Q: What does PBE+D3(BJ) give for a neutral Sn vacancy (V_Sn) in tetragonal SnO (32-atom supercell at -0.75% (001) epitaxial strain)?
A: The average nearest-neighbor outward relaxation at the defect site is 0.183 Å and the max. displacement of host atoms is 0.183 Å.

Task: estimate the DFT (LDA) result for a (001)-oriented surface of pyrite FeS2 [Pa-3, #205] (10.6 Å thick film) (remark: doubtful).
Answer: ionization potential (IP) 5.25 eV

Q: What does PBEsol+D3(BJ) give for a (110)-oriented surface of vacancy-ordered double perovskite Cs2SnCl6 (3.7 Å thick film)?
A: The E_vac − E_CBM is 3.56 eV.

Q: What does DFT (r2SCAN) give for a (11-20)-oriented surface of tungsten aluminum nitride WAlN2 [P3m1, #156] (8.9 Å thick film) (remark: doubtful: it includes the strain energy of another functional's geometry)?
A: The surface energy is 1.34 J m-2.

Task: estimate the DFT (PBE) result for Cd4TeSe3 [P63mc] (remark: doubtful: it includes the strain energy of another functional's geometry).
Answer: mixing energy relative to CdTe and CdSe in the P63mc structure 6.642 meV/atom

Q: What does DFT (PBEsol) give for As substituting for Ge in A15 V3Ge [Pm-3n] (12.5% As)?
A: The lattice constant a is 4.700 Å, the mean dopant-site bond length (CN = 12) is 2.619 Å and the relative change in mean atomic volume is -0.180 %.

Q: What does SCAN give for CrGe2Se3 [Immm, #71]?
A: The net magnetization is 0.67 μB/atom.

Q: What does RPBE give for the chromium iron boride CrFeB4 [P-6m2, #187]?
A: The electronic DOS in a window of about ±0.4 eV centered on the Fermi energy is 0.465 states/eV per atom.

Q: What does SevenNet-l3i5 (machine-learned potential) give for the (11-20) surface of SnGeTe2 [R3m] (8.6 Å film)?
A: The surface energy is 0.21 J m-2.

Q: What does LAK give for Ni [Fm-3m, #225]?
A: The electronic DOS in a window of about ±0.4 eV centered on the Fermi energy is 1.087 states/eV per atom, the spin polarization near the Fermi level is -77.45 % and the maximum local spin moment is 0.841 μB.
When Ni (Fm-3m) is measured, the ordered moment is 0.6 μB (for Ni, reduced to saturation at 0 K).

Q: What does rSCAN give for GaAl4P5 [Imm2]?
A: The calculated max. energy gap near EF is 1.909 eV and the calculated HOMO-LUMO gap is 1.909 eV.

Task: estimate the PET-OMat-S (machine-learned potential) result for Ga3P2As [Cm, #8].
Answer: V/N 21.8 Å^3/atom

Task: estimate the DFT (PBE) result for a neutral C interstitial in zinc-blende GeC [F-43m] (54-atom cell).
Answer: maximum local spin moment 0.235 μB

Task: estimate the PBE+D4 result for a (11-20)-oriented surface of indium aluminum nitride InAlN2 [P3m1, #156] (8.3 Å thick film).
Answer: E_vac − E_CBM 4.24 eV

Q: What does DFT (PBEsol) give for neutral antisite Al on the Ga sublattice (Al_Ga) in gallium aluminum nitride GaAl4N5 [R3m, #160] (supercell size: 40 atoms, reference: pure elements)?
A: The formation energy E_f is -1.80 eV.

Task: estimate the DFT (PBE) result for a (11-20)-oriented surface of magnesium scandium aluminum oxide MgScAlO4 [R3m, #160] (4.9 Å thick film).
Answer: E_vac − E_CBM 1.93 eV